Simulation summary

scheelite strontium tungstate in #88 was studied in SCAN (remark: without LO-TO splitting), where its highest optical phonon frequency at Γ equals 943 cm^-1. As measured, SrWO4 (I41/a) has a highest zone-centre phonon of 921 cm⁻¹ (room-temperature Raman scattering).
Within vdW-DF3-opt2, cementite (iron carbide) is found to have a mean atomic volume of 9.2 Å^3/atom. Experimentally, Fe3C (Pnma) has a volume of 9.68 Å³/atom (180 K, diffraction).
zircon-type lutetium orthovanadate was studied in AM05, where its calculated minimum direct band gap equals 2.94 eV. Measurements on LuVO4 (I41/amd) find a band gap of 3.76 eV (optical absorption).
brucite magnesium hydroxide in #164 was studied in r²SCAN+D4 (remark: the highest of several in any direction), where its LO(Γ) frequency equals 3857 cm^-1.
Cs2HgSn3S8 in #19 was studied in HSEsol, where its formation energy equals -0.70 eV atom⁻¹.
La4Cu6MnS10 in #2 was studied in DFT (r2SCAN), where its mean atomic volume equals 19.4 Å^3/atom. As measured, it has a volume of 19.36 Å³/atom (diffraction).
Within revPBE+D3, hcp titanium is found to have a K_0 of 124 GPa. Measurements on it find a bulk modulus of 110 GPa (commercial purity).
Within HSEsol, NbI5 in P-1 is found to have a calculated bandgap of 1.38 eV. When NbI5 (phase not stated) is measured, the band gap is 1.0 eV.
olivine-type beryllium aluminate was studied in vdW-DF-cx, where its aggregate shear modulus equals 152 GPa, its tensile modulus (isotropic) equals 372 GPa, its polycrystalline Poisson's ratio ν equals 0.220, its elastic stiffness constant C11 equals 416 GPa, its elastic stiffness constant C12 equals 118 GPa and its elastic stiffness constant C13 equals 105 GPa. Measurements on BeAl2O4 (Pnma) find a shear modulus of 160 GPa (chrysoberyl, single crystal, 298 K, isotropic average), a Young's modulus of 446 GPa and a Poisson's ratio of 0.3.
Cs3Sb2Br9 (cesium antimony bromide) in #164 was studied in DFT (PBEsol), where its mean atomic volume equals 36.8 Å^3/atom. Experiment gives it a volume of 37.80 Å³/atom (diffraction).
NaCrSi2O6 in #15 was studied in r²SCAN+U, where its aggregate shear modulus equals 80.2 GPa, its tensile modulus (isotropic) equals 200 GPa, its polycrystalline Poisson's ratio ν equals 0.249, its elastic stiffness constant C11 equals 231 GPa, its elastic stiffness constant C12 equals 93.4 GPa and its elastic stiffness constant C13 equals 59.8 GPa.
EuAuSb in #194 was studied in DFT (PBE), where its net magnetic moment μ equals 2.33 μB per atom. In the lab, it shows a saturation moment per atom of 2.273 μB (single crystal, in a saturating field, in the basal plane, Isothermal magnetization at 2 K).
PdSe in P42/mbc was studied in B3LYP, where its calculated bandgap equals 1.20 eV. Experimentally, PdSe (P42/m) has a band gap of 0.2 eV (thermal gap).
Within RPBE, FePS3 (iron phosphorus trisulfide) in #12 (remark: in its own antiferromagnetic order) is found to have a net magnetic moment μ of 0.00 μB per atom.
natisite-type Li2TiGeO5 was studied in PBE+D3, where its calculated minimum direct band gap equals 3.87 eV.
Within HSEsol, epsilon-FeSi in P213 is found to have a K_0 of 173 GPa. Measurements on it find a bulk modulus of 176 GPa (B20, single crystal, single-crystal X-ray diffraction).
Within r²SCAN0, K2CrO4 (potassium chromate) in #62 is found to have a mean atomic volume of 16.3 Å^3/atom. In experiments on it, the volume is 16.84 Å³/atom (diffraction).
orthorhombic strontium hafnate in #62 (on the r2SCAN structure) was studied in PBEsol with its own U and V, where its calculated bandgap equals 4.92 eV. Experiment gives SrHfO3 (Pnma) a band gap of 6.1 eV (film, spectroscopic ellipsometry).
Within r²SCAN+D3, Mg2Si (magnesium silicide) in #225 is found to have an ε_inf of 12.6. When it is measured, the electronic permittivity is 13.3.
HfGeO4 in I41/a was studied in r²SCAN+D4, where its calculated minimum direct band gap equals 5.17 eV.
Within r²SCAN0, cubic double perovskite Ba2YbTaO6 is found to have a calculated bandgap of 6.18 eV.
LuN (lutetium nitride) in #225 was studied in hybrid DFT (HSE06), where its calculated minimum direct band gap equals 1.63 eV. Measurements on LuN (Fm-3m) find a smallest direct gap of 1.6 eV (optical interband edge).
rhombohedral praseodymium aluminate was studied in vdW-DF-cx, where its aggregate shear modulus equals 117 GPa, its tensile modulus (isotropic) equals 294 GPa, its polycrystalline Poisson's ratio ν equals 0.254, its elastic stiffness constant C11 equals 355 GPa, its elastic stiffness constant C12 equals 138 GPa and its elastic stiffness constant C13 equals 99.8 GPa.
Within hybrid DFT (HSE06), α-lithium iridate is found to have a calculated bandgap of 1.17 eV. As measured, it has a band gap of 0.34 eV (optical conductivity onset).